First-principles data

| crystal | symmetry | experimental value | functional | remark | result |
|---|---|---|---|---|---|
| CsCl-type MnZn | - | - | r2SCAN | - | magnetisation with non-collinear order allowed 0.95 T; E<sub>FM</sub> − E<sub>min</sub> (minimum over collinear and non-collinear orders) 92 meV per magnetic atom |
| osmium disilicide (OsSi<sub>2</sub>) | Cmce | - | r2SCAN | - | atomic volume 14.1 Å^3/atom |
| 1T-iron diiodide | - | - | r²SCAN+U+rVV10 | - | atomic volume 32.3 Å^3/atom |
| TiTaV<sub>2</sub>C<sub>4</sub> | I4/mmm | - | r2SCAN | - | formation energy per atom -0.66 eV atom⁻¹ |
| LiBeBO<sub>3</sub> | P1 | - | an optimally tuned hybrid (PBE-based) | - | computed lowest direct band gap minus fundamental band gap from the optimally tuned hybrid 0.18 eV; tuned fraction of short-range exact exchange 35.8 %; spread Ω of the Wannier function used in the optimal tuning 0.89 Å² |
| NaLiSi<sub>3</sub>O<sub>7</sub> | Cc | - | r2SCAN | - | net magnetization 0.00 μ_B/atom |
| Tl2O | P-3m1 | - | HSE06 | - | computed minimum direct energy gap 1.22 eV |
| Cu<sub>3</sub>Ge<sub>3</sub>Si<sub>5</sub>As<sub>9</sub> | Pmm2 | - | r2SCAN | - | volumetric mass density 4.82 g/cm3; energy above the convex hull of competing phases 25 meV per atom; atomization energy per atom 3.69 eV atom⁻¹; density of states at the Fermi energy 0.07 per eV per atom |
| neodymium oxysulphide (Nd<sub>2</sub>O<sub>2</sub>S) | P-3m1 | volume = 18.31 Å³/atom (diffraction) | PBE | - | atomic volume 18.9 Å^3/atom |
| KAgBi<sub>2</sub>O<sub>4</sub> | C2/m | - | HSE06 | - | computed energy band gap 2.96 eV |
| Rb<sub>3</sub>CuZrS<sub>4</sub> | Cm | - | r2SCAN | - | volumetric mass density 3.11 g/cm3; energy above the convex hull of competing phases 93 meV per atom; atomization energy per atom 3.98 eV atom⁻¹ |
| potassium fluoride (KF) | Fm-3m | density = 2.48 g/cm³ (cubic, 298 K) | r²SCAN+U+rVV10 | - | volumetric mass density 2.62 g/cm3 |
| vaterite-type dysprosium orthoborate | C2/c | - | r²SCAN+rVV10 | 4f levels left out | computed energy band gap 6.06 eV |
| Li<sub>2</sub>IrO<sub>4</sub> | P2/c | - | r2SCAN | - | formation energy per atom -1.38 eV atom⁻¹ |
| tungsten diphosphide (WP<sub>2</sub>) | Cmc2<sub>1</sub> | density = 9.17 g/cm³ (MoP2 type) | r²SCAN+rVV10 | - | volumetric mass density 9.26 g/cm3; energy above the convex hull of competing phases -51 meV per atom; atomization energy per atom 5.59 eV atom⁻¹; density of states at the Fermi energy 0.18 per eV per atom |
| Pb<sub>2</sub>YF<sub>7</sub> | P1 | - | r²SCANh | - | computed energy band gap 5.83 eV |